{"formula": "LiAlO2", "sg": "P41212", "xc": "RPBE", "average volume per atom [Å3/atom]": 11.1, "expt.": "volume 10.43 Å³/atom (345 K, diffraction)"}